Simulation summary

At the DFT-PBEsol level, the (110) surface of TaNbC2 (space group P4/mmm) (6.6 Å film) shows a work function of 3.64 eV.
Measurements on NiSi2 (Fm-3m) find a work function of 5.03 eV. At the DFT-PBE level, the (111) surface of NiSi2 (space group Fm-3m) (15.7 Å film) shows a work function of 4.60 eV.
When In (I4/mmm) is measured, the work function is 4.12 eV. According to DFT-PBEsol, the (100) surface plane of body-centered tetragonal indium (8.4 Å thick film) has a work function of 3.94 eV.
At the DFT (LDA) level, a (11-20) film of TlPb (approx. thickness: 10 Å, orientation: {110} (parent cubic basis), substitution: In for outermost Pb) shows a work function of 4.12 eV.
According to PW91, a (0001) film of Pb (about 15 Å thick, with Sn for the outermost Pb) has a work function of 4.05 eV.
According to DFT-PBE, the (10-11) surface plane of PdNi (space group R-3m) (9.3 Å thick film) has a work function of 4.92 eV.
According to DFT-r2SCAN, the (110) surface of RuNiAl2 (space group P4/mmm) (8.4 Å film) has a work function of 4.87 eV.
At the PBE+rVV10L level, the (110) surface plane of AuIn (space group P4/mmm) (5.3 Å thick film) shows a work function of 4.36 eV.